Ga2Al3P2As3 (space group Cm) was studied in PBEsol, where its mean atomic volume equals 21.8 A^3/atom. In the lab, WO3 (P6/mmm) shows a volume of 14.99 Å³/atom (diffraction). Within PBE, hexagonal WO3 (space group P6/mmm, hexagonal) is found to have a mean atomic volume of 15.3 A^3/atom. Within GFN1-xTB (tight binding), MoSeS (space group P-3m1, trigonal) (remark: doubtful: it relaxed to a cell whose proportions differ from the given one's by over 8%) is found to have a mean atomic volume of 19.0 A^3/atom. WZrS4 (space group P-6m2) was studied in GFN1-xTB (tight binding) (remark: doubtful: it relaxed to a cell whose proportions differ from the given one's by over 8%), where its mean atomic volume equals 19.0 A^3/atom. CsK2 (space group P63/mmc, hexagonal) (-2% (0001) biaxial strain) was studied in LDA, where its mean atomic volume equals 71.9 A^3/atom. BiTiO3 (space group Pm-3m, cubic) was studied in PBEsol, where its mean atomic volume equals 12.1 A^3/atom. Within r2SCAN, In3Ga (space group Cmmm, orthorhombic) is found to have a mean atomic volume of 24.3 A^3/atom. Ti3W3Ir2 (space group Pmm2, orthorhombic) (+1.2% (001) biaxial strain) was studied in MACE-MPA-0 (machine-learned potential), where its mean atomic volume equals 15.5 A^3/atom. Experiment gives YAlO3 (P63/mmc) a volume of 12.34 Å³/atom (diffraction). YAlO3 (space group R-3c) was studied in PBE, where its mean atomic volume equals 10.3 A^3/atom. In experiments on Cs (Im-3m), the volume is 110.45 Å³/atom (5 K, diffraction). Within PET-OMAD-S (machine-learned potential), bcc Cs is found to have a mean atomic volume of 109.1 A^3/atom. In the lab, unstrained SiC (8-layer polytype, P63mc) shows a volume of 10.34 Å³/atom (diffraction). Within Tersoff (force field), 8H-SiC (+1.6% (0001) biaxial strain) is found to have a mean atomic volume of 10.1 A^3/atom. ZrTiO4 (space group I-4m2) (+2% biaxial strain in the (001) plane) was studied in rigid-ion Morse (force field), where its mean atomic volume equals 13.2 A^3/atom.